Simulation summary

| Crystal | Symmetry | Case | Theory | Remark | Result | experiment |
|---|---|---|---|---|---|---|
| La$_{2}$YLu$_{3}$O$_{9}$ | P3m1 | O-site S (site 7 of 9), 2.78% S | HSE03 | - | calculated widest gap near the Fermi level 4.645 eV; calculated gap between filled and empty levels 4.645 eV | - |
| double perovskite strontium yttrium tantalate | - | - | PBEsol | - | calculated widest gap near the Fermi level 3.895 eV; calculated gap between filled and empty levels 3.895 eV | optical gap = 4.7 eV (at room temperature, from the onset of optical absorption) |
| Cd$_{2}$HgZn$_{3}$S$_{6}$ | Pm | neutral antisite Cd on the Zn sublattice (site 1 of 3), 24-atom cell | HSE06 | - | calculated widest gap near the Fermi level 1.979 eV; calculated gap between filled and empty levels 1.979 eV | - |
| Mg$_{3}$Cd$_{2}$Zn$_{3}$Se$_{8}$ | Pm | Zn-site Al (site 2 of 3), 1 in 6 | PBEsol | - | calculated widest gap near the Fermi level 1.127 eV; calculated gap between filled and empty levels 0.000 eV | - |
| alpha-tellurium dioxide | - | Te-site Li, 25% Li | HSE06 | - | calculated widest gap near the Fermi level 1.528 eV; calculated gap between filled and empty levels 0.000 eV | undoped TeO2 (P41212): optical gap = 3.5 eV |
| Sn$_{2}$F$_{3}$Cl | P2$_{1}$3 | Cl-site Se, 1 in 4 | HSE12s | - | calculated widest gap near the Fermi level 3.148 eV; calculated gap between filled and empty levels 0.000 eV; net spin moment of the cell 1 μB; largest spin moment on one atom 0.511 μB | - |
| wurtzite ZnTe | P63mc | Fe substituting for Zn, 5.56% Fe | HSE06 | doubtful | calculated widest gap near the Fermi level 2.248 eV | ZnTe (P63mc): band gap = 2.3 eV (nanostructure, micro-photoluminescence of single nanowires at room temperature) |
| In$_{2}$ZrF$_{6}$ | P-3m1 | In-site Tl, 16.7% Tl | OFR2 | - | calculated widest gap near the Fermi level 3.350 eV; calculated gap between filled and empty levels 3.350 eV | - |
| NaAgN$_{2}$O$_{4}$ | Fdd2 | neutral vacant O site (3-fold site), 32-atom cell | HSE06 | - | calculated widest gap near the Fermi level 2.283 eV; calculated gap between filled and empty levels 2.283 eV; net spin moment of the cell 2 μB; largest spin moment on one atom 0.802 μB | - |
| SnSi$_{4}$ | I-4m2 | neutral antisite Si on the Sn sublattice, 30-atom cell | LAK | - | calculated widest gap near the Fermi level 0.733 eV; calculated gap between filled and empty levels 0.733 eV | - |
| HfZr2TiS8 | P1 | Se substituting for S (site 8 of 8), 1 in 16 | LDA | - | calculated widest gap near the Fermi level 0.338 eV; calculated gap between filled and empty levels 0.338 eV | - |
| Ba$_{6}$PtS$_{5}$ | C2/m | neutral vacant S site (site 3 of 3), 36-atom cell | SOGGA | - | calculated widest gap near the Fermi level 2.105 eV; calculated gap between filled and empty levels 0.137 eV | - |